Simulation summary

We ran r²SCAN+SOC on TaW2Nb (Pm) (on the lattice of TaW2Mo) and found that its calculated band gap is 0.00 eV.
We ran PET-OMAD-S (machine-learned potential) on Ti7MnGe4 (C2/m) (+1.6% biaxial strain in the (001) plane, other dimensions held) (remark: without LO-TO splitting) and found that its highest optical phonon frequency at Γ is 355 cm^-1.
We ran r²SCAN+rVV10 on 2H-WS2 (P6_3/mmc, no. 194) (+1.5% uniaxial strain parallel to [11-20]) and found that its average volume per atom is 18.2 Å³ per atom. In experiments on unstrained WS2 (P63/mmc), the volume is 17.68 Å³/atom (diffraction).
We ran MACE-MPA-0 (machine-learned potential) on C8 La3 Y1 (Immm, no. 71) and found that its GH is 39.43 GPa, its polycrystalline Young's modulus (Hill) is 105.1 GPa, its maximum phonon frequency at Γ (simulation cell) is 1676 cm^-1, its mixing enthalpy with respect to I4/mmm YC2 and I4/mmm LaC2 is 28.18 meV per atom, its Poisson's ratio (Hill) is 0.333 and its vL (polycrystal) is 5.578 km s⁻¹.
We ran DFT-r2SCAN on Ba1 Pd1 Si2 Sn1 (I4mm, no. 107) (shear strain of +1.5% between the [001] and [110] directions) (remark: without LO-TO splitting) and found that its highest optical phonon frequency at Γ is 279 cm^-1.
When RbMg4P2Sb (P4/mmm) is calculated with PET-OMat-S (machine-learned potential), the E_form is -0.55 eV per atom.
When Pt1 S2 (C2/m, no. 12) is calculated with rVV10, the calculated band gap is 0.59 eV. In experiments on Pt1 S2 (P-3m1), the band gap is 0.95 eV.
When Ge1 Si6 Sn1 (Pmm2, no. 25) (pressurized to 1 GPa) is calculated with GFN1-xTB (tight binding) (remark: doubtful: the gap is so narrow that the bands may be crossed or inverted), the calculated band gap is 0.13 eV.